Calculated properties

Crystal	Symmetry	System	Functional	Remark	Result	experimental value
CrRuO4	P2/c	-	PBE+U	-	average volume per atom 10.4 Å^3/atom	-
CaRhPdB2	F222, #22	-	r2SCAN meta-GGA	-	mass density 6.08 g/cm3; atomization energy per atom 5.31 eV atom⁻¹; DOS at the Fermi level 0.26 per eV per atom	-
ScTi2CuB5	Cmcm	no spin	r2SCAN meta-GGA	-	incompressibility 203 GPa	-
Mn2SnCl6	Pnnm, #58	-	r2SCAN+U	-	average volume per atom 25.2 Å^3/atom	-
CaAuF7	P-1	-	HSE06 hybrid DFT	-	theoretical band gap 3.95 eV	-
CeAlGe	I41md	-	r2SCAN meta-GGA	the magnetic order is undecided	largest site-resolved magnetic moment 0.97 μB; J_s 0.18 T; magnitude of the spin polarisation of the Fermi-level density of states 22 %; energy of the lowest non-ferromagnetic order relative to the ferromagnetic state 1 meV per magnetic atom	saturation moment per atom = 0.4 μB (in a saturating field, along c, 1.8 K, vibrating-sample magnetometry at 140 kOe)
Ba2LuO3F	P4/nmm, #129	-	HSEsol	-	formation energy per atom -3.39 eV atom⁻¹	-
SrBiO2Cl	I41/amd, #141	-	r2SCAN+rVV10	-	formation energy per atom -2.26 eV atom⁻¹	-
K2OsO4	P-62m, #189	-	r2SCAN meta-GGA	-	mass density 4.96 g/cm3; E_compound − E_competing phases -15 meV/atom; atomization energy per atom 4.59 eV atom⁻¹	-
BaSrBi	I4/mmm	-	r2SCAN+rVV10	-	average volume per atom 42.0 Å^3/atom	-
GdGa2	I41/amd	-	r2SCAN meta-GGA	-	average volume per atom 21.3 Å^3/atom	GdGa2 (P6/mmm): volume = 21.30 Å³/atom (diffraction)
K3MgCo2F9	P4/mmm, #123	-	r2SCAN+U	-	average volume per atom 13.2 Å^3/atom	-
Rb2Al2Sb2O7	P-3m1	-	r2SCAN+rVV10	-	average volume per atom 17.7 Å^3/atom	-
BaSbBr	Pnma, #62	-	vdW-DF3-opt2	-	magnetic moment 0.00 μB/atom	-
LaY2Pd	Pnma	-	DFT (PBE)	-	mass density 5.96 g/cm3; E_compound − E_competing phases 17 meV/atom; atomization energy per atom 4.53 eV atom⁻¹; DOS at the Fermi level 1.21 per eV per atom	-
HfRh3B	Pm-3m, #221	-	r2SCAN meta-GGA	-	incompressibility 243 GPa	-
Ba5PbP2	C2/c, #15	ISPIN = 1	r2SCAN+rVV10	-	mass density 5.08 g/cm3; atomization energy per atom 3.72 eV atom⁻¹	-
Rb2FeTiO4	C2, #5	-	r2SCAN+U	-	formation energy per atom -2.17 eV atom⁻¹	-
KRhHg3	Pm-3m, #221	-	DFT (PBE)	-	magnetic moment 0.00 μB/atom	-
Cs2ScInI6	Fm-3m, #225	-	r2SCAN+rVV10	-	formation energy per atom -1.39 eV atom⁻¹	-
RbMgH3	P63/mmc, #194	-	r2SCAN meta-GGA	-	formation energy per atom -0.33 eV atom⁻¹	-
Tl8TeSe3	R-3m	-	DFT (PBE)	-	theoretical minimum direct band gap 0.58 eV	-
CsFe2F6	Fd-3m, #227	-	r2SCAN meta-GGA	-	average volume per atom 16.0 Å^3/atom	CsFe2F6 (Pnma): volume = 15.69 Å³/atom (298 K, diffraction)
Y2NbBe4S	P3m1, #156	-	HSE06 hybrid DFT	-	theoretical band gap 0.00 eV	-
Cs3CeF6	Fm-3m, #225	-	r2SCAN meta-GGA	-	formation energy per atom -3.45 eV atom⁻¹	-
La2TiH2O4	Fmm2, #42	-	r2SCANh	-	theoretical minimum direct band gap 2.95 eV; mass density 5.77 g/cm3	-
NaAgSe	F-43m, #216	-	r2SCAN meta-GGA	-	average volume per atom 22.9 Å^3/atom	-
BiCoF6	P-1, #2	-	HSE06 hybrid DFT	-	formation energy per atom -2.33 eV atom⁻¹	-
VFe2Ru	P4mm, #99	-	r2SCAN meta-GGA	-	mass density 8.66 g/cm3; E_compound − E_competing phases 8 meV/atom; atomization energy per atom 5.24 eV atom⁻¹; DOS at the Fermi level 0.38 per eV per atom	-
RbPbO2	R-3m	-	r2SCAN meta-GGA	-	magnetic moment 0.07 μB/atom	-
LiTi2F6	F222, #22	-	r2SCAN+U	-	formation energy per atom -3.36 eV atom⁻¹	-
Y3Co2Si3	Cmcm, #63	ISPIN = 1	r2SCAN meta-GGA	-	formation energy per atom -0.70 eV atom⁻¹	-